At the WC level, B4 MgSe shows a volume of 27 Å³ per atom.
According to MACE-MPA-0 (machine-learned potential), InCuO2 (space group P3m1) has a volume of 15 Å³ per atom. In the lab, InCuO2 (R-3m) shows a volume of 13.60 Å³/atom (diffraction).
At the r2SCAN meta-GGA level, NiNa2Cl4 (space group I4_1/amd) (ferromagnetic configuration) shows a volume of 23 Å³ per atom.
At the GGA-PBE level, InAl2N3 (space group Cmc2_1) (under biaxial strain of -1.5% in the (001) plane) shows a volume of 12 Å³ per atom.
According to SevenNet-l3i5 (machine-learned potential), SnS (space group Pnma) (ε_[001] = +1%, uniaxial) has a volume of 26 Å³ per atom. In experiments on unstrained SnS (Pnma), the volume is 24.31 Å³/atom (diffraction).
At the PBE+D3(BJ) level, VGaS2Se2 (space group P-4m2) (under biaxial strain of -4.5% in the (001) plane) shows a volume of 22 Å³ per atom.
According to PET-MAD-S 1.6 (machine-learned potential), Si3C2Ge (space group Cmc2_1) has an energy of formation of 0.1 eV per atom.
At the DFT-LDA level, VHf2WO8 (space group Pm) (in the unit cell of WTi2VO8) shows a density of states within about 0.4 eV of the Fermi level of 0.323 states/eV per atom, a spin polarisation near the Fermi level of 41.66 % and a largest spin moment on one atom of 1.432 μB.
According to GGA-PBEsol, Bi2PbHfO6 (space group Pmm2) has a hole mass (harmonic mean over directions) of 1.093 m_e.
At the GGA-PBEsol level, Ta2WMo2 (space group Fmmm) (-1.6% uniaxial strain along [001]) shows a lattice constant a of 3.197 Å, a lattice constant b of 4.589 Å, a lattice constant c of 22.01 Å, a density of 15.17 g/cm³, a mean distance to the nearest neighbour of 2.700 Å and a shortest distance from Mo to its first shell of neighbours of 2.646 Å.
At the MACE-MPA-0 (machine-learned potential) level, NbLaMg2O6 (space group C2/m) shows an energy of formation of -2.9 eV per atom.
According to revTPSS, Ni2PdFe (space group P4/mmm) has a net moment of 1.2 μB per atom.
At the GGA-PBE level, CuSbTe2 (space group R3m) (at 4 GPa) shows a volume of 24 Å³ per atom.
According to GGA-PBE, CuAgBr2 (space group R3m) has a mean electron mass of 0.14 electron masses.
At the PET-OMat-S (machine-learned potential) level, Cs2MoNaF6 (space group Fm-3m) (+1.2% biaxial strain in the (111) plane) shows a lowest optical phonon at the zone centre (negative if imaginary) of 63.88 cm⁻¹.
According to GGA-PBEsol, NbP2 (space group C2/m) has a volume of 16 Å³ per atom.